We ran HSE06@PBE on trigonal GaAl2As3 [P3m1] and found that its calculated energy gap is 1.89 eV.
When orthorhombic SrH2 (-1.2% biaxial strain in the (001) plane) is calculated with HSE06@PBE, the calculated minimum vertical band gap is 4.998 eV.
We ran DFT (PBE) on HfSiC2 [P3m1] (+1.5% biaxial strain in the (0001) plane) (remark: doubtful) and found that its hole effective mass (harmonic mean over directions) is 2.048 m_e and its strain energy E_s is 5.981 meV per atom.
When cubic ScAs [Fm-3m] (on the lattice of HoAs) is calculated with DFT (PBE) (remark: without LO-TO splitting), the ω_max(Γ) is 142 cm^-1.
When tetragonal TiAl3 [I4/mmm] (on the lattice of VAl3) is calculated with DFT (r2SCAN) (remark: without LO-TO splitting), the ω_max(Γ) is 397 cm^-1.
We ran DFT (PBEsol) on ZrBr2 [Fm-3m] and found that its ρ is 5.809 g/cm³, its average nearest-neighbor distance is 2.856 angstrom, its lattice constant a is 6.597 angstrom and its ⟨d_NN⟩ (Br site, 6-fold coordination) is 3.004 angstrom. Experimentally, ZrBr2 (phase not stated) has a density of 5 g/cm³.
We ran MACE-MPA-0 (machine-learned potential) on monoclinic In2GeSiO7 [Cm] and found that its G_H is 51.88 GPa, its isotropic Young's modulus in the Voigt–Reuss–Hill (VRH) scheme is 137.2 GPa, its Poisson's ratio (Hill) is 0.323, its longitudinal wave speed c_L in a polycrystal is 6.202 km s⁻¹, its speed of sound (shear waves, polycrystal) is 3.172 km s⁻¹ and its Debye temperature from elastic constants is 450.5 K.
We ran DFT (PBEsol) on rhombohedral WMoN [R3m] (at 1.5 GPa) and found that its average volume per atom is 11.8 Å3/atom.
When cubic ScC [Fm-3m] (on the lattice of NbC) is calculated with PET-MAD-S 1.6 (machine-learned potential), the compression modulus is 226 GPa.
When W is calculated with DFT (PBE), the density of states within about 0.2 eV of the Fermi energy is 0.449 states/eV per atom and the ⟨v_F⟩ is 7.865 10⁵ m/s.
We ran rigid-ion Morse (force field) on tetragonal TiO2 [P42/mnm] (on the lattice of SnO2) and found that its min. optical phonon freq. at Γ (imag. as negative) is 157.9 cm^-1.
When tetragonal MoVN2 [P4/mmm] (at 2.5 GPa) is calculated with PBE+SOC, the calculated energy gap is 0.00 eV.
We ran HSE06@PBE on cubic Cs2GeF6 [Fm-3m] (on the lattice of Cs2SiF6) and found that its calculated minimum vertical band gap is 8.835 eV.
We ran WC on tetragonal PbTiO3 [P4mm] and found that its calculated minimum vertical band gap is 2.576 eV.
We ran DFT (r2SCAN) on cubic Tl2SnCl6 [Fm-3m] and found that its ε_∞ (isotropic average) is 3.581, its directionally averaged long-wavelength refractive index is 1.892 and its birefringence (n_e − n_o) is 0.000. As measured, Tl2SnCl6 (Fm-3m) has a refractive index of 1.886 (powder, at 589 nm, grain immersion in white light).
We ran SevenNet-0 (machine-learned potential) on tetragonal Co2NiIn [I4/mmm] (remark: without LO-TO splitting) and found that its ω_max(Γ) is 220 cm^-1.
We ran SCAN on hexagonal TiCu [P-6m2] and found that its density of states within about 0.2 eV of the Fermi energy is 1.086 states/eV per atom and its ⟨v_F⟩ is 2.883 10⁵ m/s.
We ran MACE-MPA-0+D3(BJ) (machine-learned potential) on tetragonal YNbO4 [P-4m2] and found that its average volume per atom is 11.5 Å3/atom. In the lab, YNbO4 (C2/c) shows a volume of 12.22 Å³/atom (diffraction).
We ran PET-OMat-S (machine-learned potential) on A-type Lu2O3 [P-3m1] and found that its c44 is 84.66 GPa, its Poisson's ratio (Hill) is 0.367, its longitudinal wave speed c_L in a polycrystal is 4.582 km s⁻¹, its speed of sound (shear waves, polycrystal) is 2.101 km s⁻¹ and its Debye temperature from elastic constants is 302.4 K. Experiment gives Lu2O3 (Ia-3) a Poisson's ratio of 0.287 (polycrystal, 95.7% dense, 293 K, sonic resonance). Experiment gives Lu2O3 (Mn2O3 type, Ia-3) a longitudinal speed of sound of 5.073 km/s (polycrystal, 293 K, 96% dense, resonance), a transverse speed of sound of 2.772 km/s (polycrystal, 293 K, 96% dense, resonance) and a Debye temperature of 376.1 K (polycrystal, 293 K, from elastic constants, 96% dense).
When Sn2Pt2S7Se [Cm] is calculated with DFT (PBE), the lattice constant a is 12.64 angstrom, the lattice parameter b is 7.290 angstrom, the unit-cell parameter c is 7.432 angstrom, the ρ is 5.521 g/cm³, the average nearest-neighbor distance is 2.448 angstrom and the conventional unit cell angle β is 125.1 degrees.
We ran PET-OMat-S (machine-learned potential) on M'-GdTaO4 and found that its average volume per atom is 13.0 Å3/atom. As measured, it has a volume of 12.61 Å³/atom (diffraction).
When FeB-type HfSi [Pnma] is calculated with DFT (r2SCAN), the density of states within about 0.2 eV of the Fermi energy is 0.180 states/eV per atom.
We ran PET-OMAD-S (machine-learned potential) on rhombohedral ZrSi4C5 [R3m] and found that its min. optical phonon freq. at Γ (imag. as negative) is 45.24 cm^-1.
We ran GFN1-xTB (tight binding) on In5GaN6 [P3m1] (+1.5% biaxial strain in the (0001) plane) and found that its strain energy E_s is 3.103 meV per atom and its mean biaxial stress (tension positive) is 1.971 GPa.
When BaSrW2O6 [P4/mmm] is calculated with DFT-LDA (remark: doubtful: it includes the strain energy of another functional's geometry), the E_f is -2.99 eV/atom.
When orthorhombic BVO4 [Cmmm] is calculated with DFT-LDA, the E_f is -2.25 eV/atom.
When cubic MgAuF3 [Pm-3m] (on the lattice of MgHgF3) is calculated with WC (remark: doubtful: so small a gap may close between the k-points), the calculated energy gap is 0.07 eV.
When Ge15C [Amm2] is calculated with GFN1-xTB (tight binding), the average volume per atom is 22.7 Å3/atom.
We ran rev-vdW-DF2 on hexagonal ordered Mo0.5W0.5S2 [P-6m2] and found that its ρ is 6.304 g/cm³, its average nearest-neighbor distance is 2.413 angstrom, its lattice constant a is 3.168 angstrom, its unit-cell parameter c is 12.36 angstrom and its ⟨d_NN⟩ (W site, 6-fold coordination) is 2.416 angstrom.
We ran PET-OMAD-S (machine-learned potential) on monoclinic Pt4Zn3Ga3 [P2/m] (+0.8% biaxial strain in the (001) plane) and found that its strain energy E_s is 1.302 meV per atom and its mean biaxial stress (tension positive) is 1.590 GPa.
We ran DFT (PBE) on InGaPAs [I212121] (-0.5% uniaxial strain along [010]) and found that its strain energy E_s is 0.114 meV per atom and its σ_uniaxial (tensile > 0) is -0.299 GPa.
We ran SevenNet-l3i5 (machine-learned potential) on monoclinic ordered Cs0.8K0.2F [C2/m] and found that its G_H is 11.08 GPa, its isotropic Young's modulus in the Voigt–Reuss–Hill (VRH) scheme is 27.96 GPa, its Poisson's ratio (Hill) is 0.262, its longitudinal wave speed c_L in a polycrystal is 2.894 km s⁻¹, its speed of sound (shear waves, polycrystal) is 1.644 km s⁻¹ and its Debye temperature from elastic constants is 181.5 K.